First-principles data

Within HSE06+D3, ZnN2O2F4 [C2/m] is found to have an average volume per atom of 12.1 Å^3/atom.
PrNiC2 [Amm2] was studied in DFT-r2SCAN, where its average volume per atom equals 13.5 Å^3/atom.
Within DFT-r2SCAN, ordered Ga1.5Al0.5O3 [Cm] is found to have an average volume per atom of 10.2 Å^3/atom.
MgZrSe2 [P63/mmc] was studied in DFT-HSE06, where its average volume per atom equals 20.0 Å^3/atom.
Ca2Ti3O8 [R-3m] was studied in PBE0, where its average volume per atom equals 12.3 Å^3/atom.
Within r²SCANh, HP-Bi2O3 is found to have an average volume per atom of 16.0 Å^3/atom. When Bi2O3 (P-421c) is measured, the volume is 16.91 Å³/atom (diffraction).
Within r²SCAN+rVV10, KTlBi2Te4 [R-3m] is found to have an average volume per atom of 35.6 Å^3/atom.
ordered Hg0.4Zn0.6S [C2] was studied in r²SCANh, where its average volume per atom equals 21.8 Å^3/atom.
Y3RuSe2 [Immm] was studied in DFT-r2SCAN, where its average volume per atom equals 24.1 Å^3/atom.
ordered Sc0.5Al0.5N [R-3m] was studied in r²SCAN+rVV10, where its average volume per atom equals 9.8 Å^3/atom.
Ti2TaWC4 [P2/m] was studied in DFT-r2SCAN, where its average volume per atom equals 10.4 Å^3/atom.
Within DFT-r2SCAN, NiIrO4 [P2/c] is found to have an average volume per atom of 10.0 Å^3/atom.